Simulation summary

Crystal, Symmetry, System, measured, Theory, Remark, Result
Y3Ga5O12, Ia-3d, on the r2SCAN structure, "band gap 6.6 eV (garnet, 298 K)", "r2SCAN with independent particles and HSE06's gap, where absorption reaches 1 per μm", -, calculated optical bandgap (Eg^opt) 5.36 eV
YAg2, No. 139, -, formation enthalpy -79.8 kJ/mol (high-temperature direct synthesis calorimetry), DFT (PBE), -, ΔEf -0.3 eV per atom
CoSb2O6, P42/mnm, -, -, PBE0, -, Debye temperature θD 586 K
cubic BaZrO3, No. 221, at the r2SCAN geometry, "smallest direct gap 5.3 eV (cubic perovskite, Γ-Γ)", GLLB-SC, -, calculated direct band gap 6.33 eV
PtS, P42/mmc, on the r2SCAN structure, optical gap 0.8 eV (298 K), r2SCANh, -, calculated direct band gap 1.52 eV
Tb4GaSbS9, No. 41, -, "volume 21.94 Å³/atom (293 K, diffraction)", r2SCAN+rVV10, -, atomic volume 22 Å³/atom
scheelite-type NaIO4, No. 88, -, "static permittivity 6.3 (scheelite structure, polycrystal, 298 K)", r2SCANh, -, εs 8
C15 HfV2, -, -, -, PBE+D3, -, site-resolved spin magnetic moment of V 0.00 μ_B
hexagonal TbInO3, No. 185, -, "a = 6.319, c = 12.295 Å (hexagonal YMnO3 type)", AM05, -, unit-cell edge length a 6.302 Å; length of lattice vector c 12.238 Å
NaAsSe2, No. 61, -, volume 26.13 Å³/atom (diffraction), r2SCAN0, -, atomic volume 27 Å³/atom
Cr5Si3, No. 140, -, -, PBE+D3, -, magnetic moment per atom 0.0 μ_B/atom
Ni3(BO3)2, No. 58, -, -, revPBE+D3, D3 may have made this false, ΔEf -1.3 eV per atom
cubic CaTiO3, Pm-3m, -, "a = 3.897 Å (cubic perovskite, high-temperature phase, above about 1400 C)", BLYP, -, unit-cell edge length a 3.913 Å
LiCu3TiS4, P-43m, -, "band gap 2.23 eV (powder, diffuse reflectance)", r2SCANh, -, calculated band gap 2.4 eV
yttrium aluminum garnet (Y3Al5O12), -, -, "highest zone-centre phonon 857 cm⁻¹ (garnet, powder, 300 K, Raman spectroscopy)", HSEsol, without LO-TO splitting, top zone-centre optical mode 883 1/cm
eta-AuSn4, No. 68, -, "AuSn4 (η, Aea2): formation enthalpy -0.0802 eV/atom (273 K)", r2SCAN+D3, -, ΔEf 0.0 eV per atom
NaI, No. 225, -, zone-centre LO phonon 178 cm⁻¹ (rock salt), HSEsol, -, frequency of the highest optical mode at Γ with LO–TO splitting 174 1/cm; LO phonon frequency at Γ 174 1/cm
zinc-blende CdS, No. 216, -, "CdS (wurtzite, P63mc): bulk modulus 62.6 GPa", r2SCAN+D4, -, B0 62 GPa
Heusler Ru2TiSn, -, -, -, r2SCAN+rVV10, -, ΔEf -0.7 eV per atom
PtHg2, No. 123, -, volume 21.33 Å³/atom (diffraction), BEEF-vdW, -, atomic volume 24 Å³/atom
Sr2Si5N8, No. 31, -, -, r2SCAN meta-GGA, -, ΔEf -1.4 eV per atom
beta-Na2S2, No. 194, -, "formation enthalpy -398 kJ/mol (powder, 298.15 K, experimental value quoted from the National Bureau of Standards tables)", SCAN, -, ΔEf -1.0 eV per atom
zinc-blende InSb, F-43m, -, "longitudinal speed of sound 3.59 km/s (293 K), Debye temperature 200 K (calorimetric, limit at 0 K)", r2SCAN meta-GGA, -, longitudinal sound speed 3.61 km/s; Debye temperature θD 201 K
In4Te3, Pnnm, -, band gap 0.48 eV, "HSE06, corrected for spin-orbit coupling", -, calculated band gap 0.6 eV